DFT results

## LiGd4Sn15 (space group R-3m)
PBE+U results
formation energy: -0.4 eV/atom

## Pb2MnCdO4 (space group P4/mmm)
vdW-DF-C09 results
magnetic moment: 0.0 μB/atom

## Li4ZrTiSi2O10 (space group P4mm)
HSE06 results
theoretical smallest direct gap: 5.412 eV

## Sc3YIn2Ga3N9 (space group P31m), -2% uniaxial strain along [1-100]
PBEsol results
mean transverse strain: 0.635 %

## Ca2PbF6 (space group P-3m1), -0.5% biaxial strain in the (11-20) plane
PBE results
energy relative to the unstrained cell: 0.269 meV/atom
mean in-plane stress, positive in tension: -0.546 GPa

## WC-type MoN
PBEsol results
volume: 10 Å³/atom
observed: MoN (P63mc): volume 10.01 Å³/atom (diffraction)

## Y2Al5In (space group I4/mmm)
PBE results
bulk modulus: 71 GPa

## CuSbI4 (space group P2/m)
PBEsol+D3 results
formation energy: -0.5 eV/atom

## CuPt-ordered InGaSb2 (space group R3m)
WC results
remark: without LO-TO splitting
highest zone-center phonon: 211 cm-1

## HfZrTi2O8 (space group Pm)
PBEsol results
lattice constant a: 6.226 Å
lattice constant b: 3.889 Å
lattice constant c: 9.258 Å
density: 3.656 g/cm³
mean distance to the nearest neighbour: 1.884 Å
β of the conventional cell: 90.03 °

## CoNiCu (space group Imm2)
PBE results
density of states within about 0.2 eV of the Fermi level: 1.139 states/eV per atom
mean Fermi velocity: 2.388 10⁵ m/s
spin polarisation near the Fermi level: -73.30 %
largest spin moment on one atom: 1.661 μB

## Al3NP2 (space group C222), -2% uniaxial strain along [100]
PBEsol results
lattice constant a: 4.991 Å
lattice constant b: 15.27 Å
lattice constant c: 5.143 Å
density: 2.658 g/cm³
mean distance to the nearest neighbour: 2.090 Å
shortest distance from P to its first shell of neighbours: 2.298 Å